First-principles data

Crystal & Symmetry & System & Method & Remark & Result & experiment \\
\hline
Pd-In compound PdIn$_{6}$ & P4/mmm & - & DFT (PBEsol) & - & ΔH$_{f}$ -0.13 eV/atom & - \\
MnGeN2 & R-3m & - & vdW-DF-C09 & not the ground state & computed band gap E$_{g}$ 0.00 eV & MnGeN2 (Pna21): band gap 2.5 eV (powder, diffuse reflectance) \\
potassium cadmium fluoride (K$_{3}$Cd$_{2}$F$_{7}$) & I4/mmm & keeping the K$_{3}$Zn$_{2}$F$_{7}$ lattice & evGW@r²SCAN & - & computed band gap E$_{g}$ 7.75 eV & - \\
Ag1 Ba2 F2 Li1 Te2 & P$\bar{4}$m2 & shear strain of +6.75% between the [001] and [100] directions & DD-RSH-CAM & - & computed band gap E$_{g}$ 3.38 eV & - \\
Hg2 Si1 Te4 & I$\bar{4}$2m & - & hybrid DFT (HSE06) & - & ΔH$_{f}$ -0.20 eV/atom & - \\
Ge3 Pb1 S1 Se3 & Cm & - & LMBJ & doubtful & harmonic mean of the directional hole effective masses 0.114 m₀ & - \\
Al1 K1 O4 Si1 & I$\bar{4}$ & -0.5% (001) biaxial strain & mBEEF & - & optical absorption threshold at 10 per micron 7.363 eV; optical reflectivity at a wavelength of 589 nm 4.042 %; index of refraction at 589 nm 1.503; 589 nm extinction coefficient 0.000; index of refraction at 193 nm 1.679; 193 nm extinction coefficient 0.004 & unstrained Al1 K1 O4 Si1 (kaliophilite): refractive index 1.532 (at 589 nm) \\
silver copper chloride (AgCu$_{2}$Cl$_{4}$) & P$\bar{4}$2m & at 1 GPa & GFN1-xTB (tight binding) & - & mean density of states in a window of roughly ±0.2 eV centred on E$_{F}$ 2.395 states/eV per atom & - \\
magnesium copper phosphide (MgCuP) & P4/nmm & - & hybrid DFT (HSE06) & - & bulk modulus B$_{0}$ 96 GPa & - \\
Ca3 Ga3 O14 Si2 Ta1 & P321 & - & DFT (r2SCAN) & - & average volume per atom 12.4 Å³ per atom & volume 12.34 Å³/atom (293 K, diffraction) \\
N2 O2 S3 & C2/c & - & HSE06+D3(BJ) & - & computed band gap E$_{g}$ 2.18 eV & - \\
copper selenide (Cu$_{3}$Se$_{2}$) & R32 & at 8 GPa & r²SCAN+SOC & - & mean density of states in a window of roughly ±0.2 eV centred on E$_{F}$ 0.778 states/eV per atom & - \\
Fe-Pt-Ni compound FePt$_{3}$Ni$_{8}$ & P2/m & +3% (100) biaxial strain & BEEF-vdW & - & magnetic moment 0.76 μ_B/atom & - \\
Ac2 Hf1 N2 O2 & I4/mmm & - & hybrid DFT (HSE06) & - & ΔH$_{f}$ -2.50 eV/atom & - \\
hafnium zirconium carbide (HfZr$_{2}$C$_{2}$) & Immm & - & SevenNet-0 (machine-learned potential) & without LO-TO splitting & highest-frequency Γ mode without LO–TO splitting 639 1/cm & - \\
barium strontium gallium oxide (Ba$_{2}$SrGaO) & P4/mmm & - & MACE-MPA-0 (machine-learned potential) & - & Hill-averaged shear modulus G$_{H}$ 20.28 GPa; Young's modulus E in the Hill approximation 50.32 GPa; elastic tensor component C$_{11}$ 55.55 GPa; elastic tensor component C$_{12}$ 15.15 GPa; elastic tensor component C$_{13}$ 22.24 GPa; elastic tensor component C$_{33}$ 63.07 GPa & - \\
niobium vanadium oxide (NbV$_{3}$O$_{10}$) & P1 & at 6 GPa & AM05 & - & computed min. direct gap 1.301 eV & - \\
φ-AgIn2 & I4/mcm & +0.75% uniaxial strain along [001] & HISS & - & average volume per atom 22.5 Å³ per atom & unstrained AgIn2 (I4/mcm): volume 22.17 Å³/atom (diffraction) \\
barium platinum silicide (BaPt$_{2}$Si) & Pmmn & - & DFT (LDA) & - & mean density of states in a window of roughly ±0.2 eV centred on E$_{F}$ 0.374 states/eV per atom & - \\
vanadium nickel telluride (VNi$_{2}$Te$_{6}$) & C2/m & at 1.5 GPa & r²SCAN+D3(BJ) & - & mean density of states in a window of roughly ±0.2 eV centred on E$_{F}$ 0.338 states/eV per atom; spin polarisation near the Fermi level 23.90 %; largest local magnetic moment (spin contribution) 1.952 Bohr magnetons & - \\
In2AlP2As & I4/mmm & - & hybrid DFT (HSE06) & - & mean density of states in a window of roughly ±0.2 eV centred on E$_{F}$ 0.343 states/eV per atom & - \\
lithium gold hydride (LiAuH$_{2}$) & R$\bar{3}$m & - & hybrid DFT (HSE06) & - & computed min. direct gap 1.232 eV; harmonic mean of the directional hole effective masses 0.145 m₀ & - \\
rhombohedral LaCuO$_{3}$ & - & -1% (0001) biaxial strain & DFT (r2SCAN) & - & average volume per atom 11.3 Å³ per atom & unstrained LaCuO3 (R-3c): volume 11.54 Å³/atom (diffraction) \\
Nb-Pb compound Nb$_{5}$Pb & Cmmm & - & DFT (r2SCAN) & - & average volume per atom 18.9 Å³ per atom & - \\
Rh-Zn compound Rh$_{7}$Zn & Fm$\bar{3}$m & - & DFT (PBEsol) & - & bulk modulus B$_{0}$ 271 GPa & - \\
Al6 P1 Sb5 & Pmmm & at 3 GPa & PET-OMat-S (machine-learned potential) & - & average volume per atom 20.4 Å³ per atom & - \\
barium copper silver oxide (Ba$_{2}$CuAg$_{3}$O$_{4}$) & C2/m & -1.2% (001) biaxial strain & DFT (PBEsol) & - & computed min. direct gap 1.752 eV & - \\
Al7 As2 P5 & R3m & - & GW (G0W0@PBEsol) & - & computed band gap E$_{g}$ 1.81 eV & - \\
Ru-Pt-Ni compound RuPt$_{6}$Ni & P4/mmm & - & DFT (r2SCAN) & - & magnetic moment 0.63 μ_B/atom & - \\
La2Lu2In2O & I4/mmm & - & DFT (PBEsol) & without LO-TO splitting & highest-frequency Γ mode without LO–TO splitting 343 1/cm & - \\
Au-Cu compound AuCu & Pm$\bar{3}$m & +1.2% (001) biaxial strain & DFT (PBEsol) & - & average volume per atom 14.2 Å³ per atom & unstrained AuCu (P4/mmm): volume 14.39 Å³/atom (diffraction) \\
As1 Ba4 I5 & Immm & - & DFT (PBEsol) & - & mass per unit volume 4.678 g/cm^3; average nearest-neighbor distance 3.355 Å; lattice parameter a 4.986 Å; cell length b 9.121 Å; cell parameter along the c axis 19.65 Å; mean first-shell distance at the I site 3.643 Å & - \\